Crystal & Space group & experiment & Method & Result \\
\hline
Ni$_{2}$PdGa$_{3}$ & #123 & - & r²SCAN & bare Drude plasma energy 6.93 eV; smallest eigenvalue of the unscreened plasma frequency tensor 6.60 eV; lowest plasmon frequency 17.43 eV; total solar absorptance of an opaque surface 37 %; visible light transmittance of a 10 nm film 36 %; width of the hyperbolic frequency range 0.00 eV \\
Cu$_{3}$GeO$_{4}$ & #8 & - & HSE & calculated E$_{g}$ (direct) 0.43 eV \\
SrNi3Ge2 & P63/mmc & - & r²SCAN & bare Drude plasma energy 4.85 eV; smallest eigenvalue of the unscreened plasma frequency tensor 1.22 eV; lowest plasmon frequency 14.69 eV; −ε′/ε″ (633 nm) 0.27; total solar absorptance of an opaque surface 43 %; visible light transmittance of a 10 nm film 42 % \\
Cr$_{2}$PdC & #160 & - & r²SCAN & elastic shear modulus 61.1 GPa; Young's modulus (Y) 162 GPa; Poisson's ratio (μ) 0.33; theoretical density 7.70 g cm⁻³; bulk modulus 155 GPa; universal elastic anisotropy (A$_{U}$) 0.41 \\
cesium tin triiodide & #62 & volume 43.59 Å³/atom (300 K, diffraction) & r2SCAN+rVV10 & atomic volume 45.5 Å³ per atom \\
RaGeN$_{2}$ & #64 & - & HSE & calculated energy band gap 3.08 eV \\
NbRh & #123 & - & r²SCAN & average Bader volume per Nb atom 13.6 Å3; average Bader volume per Rh atom 17.7 Å3 \\
Ca5Pd2Bi & I4/mcm & - & r²SCAN & R at λ = 450 nm 39 %; R at λ = 550 nm 40 %; R at λ = 633 nm 42 %; R at λ = 650 nm 42 % \\
Ba$_{2}$Sr$_{6}$MnTi$_{7}$O$_{22}$ & #35 & - & r2SCAN+U & atomic volume 12.9 Å³ per atom \\
ZrNb$_{2}$Mn$_{3}$ & #123 & - & r²SCAN & perceptual lightness L* 76; a* value 2; CIELAB b* (+ yellow, − blue) 3; colour coordinate C* (CIELAB) 4 \\
TlNpMoO$_{6}$ & #163 & - & r2SCAN+U & on-site magnetic moment m_Np 1.34 Bohr magnetons; on-site magnetic moment m_Mo 0.47 Bohr magnetons; on-site magnetic moment m_O -0.07 Bohr magnetons \\
NbVSi$_{4}$ & #3 & - & r²SCAN & resistivity × MFP, worst axis 23.1 ×10⁻¹⁶ Ω m² \\